Simulation summary

Ba₂InTaO₆ in Fm3̄m, No. 225 by DFT-r2SCAN -> energy of the cheapest swap of two unlike atoms 1.07 eV
Y₄ZrN₅(312̄) surface in C2/m, No. 12 by DFT-r2SCAN (remark: on (31−2), N next to Y, H to N) -> energy of NH3's fragments side by side in r2SCAN -0.98 eV
CsO₂ in C2/m, No. 12 by DFT-r2SCAN (remark: the magnetic order is undecided) -> largest atomic moment 0.32 μB, magnetisation 0.17 T
K₂HgSnS₄ in I4̄2m, No. 121 by r²SCAN+rVV10 -> formation energy -0.90 eV/atom
Ba₇Mo₄O₁₉ in C2/m, No. 12 by DFT-HSE06 -> theoretical band gap 3.51 eV
YInS₂ in R3̄m, No. 166, V_{In}⁰ defect by r²SCAN+rVV10 -> change of the net moment by a vacancy 0.00 μB
KGdMo₂O₈ in P1̄, No. 2 by r²SCAN+U -> bulk modulus 51 GPa
Ba17GaCr12S36 in P1 by DFT-HSE06 -> formation energy -1.65 eV/atom
Ca3Ti2O7 in I4/mmm by r²SCAN+rVV10 -> formation energy -3.43 eV/atom; vs measured: Ca3Ti2O7 (Cmc21): formation enthalpy = -3950.5 kJ/mol (298 K)
HfRuGe(202̄1) surface in P6̄2m, No. 189 by DFT-r2SCAN -> surface energy 2.01 J/m2
PrSi in Pnma, No. 62 by DFT-r2SCAN -> volume 24.8 Å³/atom
orthorhombic CrVO₄(112) surface by the study of adsorption in HSE06+D4 (starting from r²SCAN's structures) -> adsorption energy of H by HSE06+D4 -1.11 eV
KNbOI₄ in C2, No. 5 by optB86b-vdW -> density 4.80 g/cm³, energy above competing phases 12 meV/atom
BaPd₂S₄ in P2₁/m, No. 11 by DFT-r2SCAN -> formation energy -1.01 eV/atom
GeMo₇S₁₆ in Cm, No. 8 by DFT-HSE06 -> theoretical band gap with spin-orbit coupling 0.28 eV
Nb48InSi15 in P1 by DFT-r2SCAN -> net magnetic moment 0.00 μB/atom
Fe3Al2Ge in P63/mmc by r²SCAN+rVV10 -> theoretical band gap 0.00 eV
SrNiSn₃ in I4mm, No. 107 by DFT-r2SCAN -> density 6.80 g/cm³, cohesive energy 3.68 eV/atom, states at Fermi level 0.342 per eV per atom
MnAu in P4/mmm by DFT-r2SCAN -> formation energy -0.34 eV/atom
VMo₃B₄ in Amm2, No. 38 by DFT-r2SCAN -> formation energy -0.62 eV/atom
Cd₂P₂O₇ in P1̄, No. 2 by r²SCAN+rVV10 -> density 5.05 g/cm³, energy above competing phases -38 meV/atom, cohesive energy 4.85 eV/atom; vs measured: density = 4.965 g/cm³ (288 K)
U2Ni21B6 in Fm-3m, (111) surface, no spin by RPBE -> surface energy 1.80 J/m2
Heusler Cu₂TiIn in Fm3̄m, No. 225 by DFT-r2SCAN -> volume 14.9 Å³/atom; vs measured: volume = 15.05 Å³/atom (diffraction)
Hf₂Pt₃Zn(111) surface in P4mm, No. 99 by DFT-r2SCAN -> surface energy 1.71 J/m2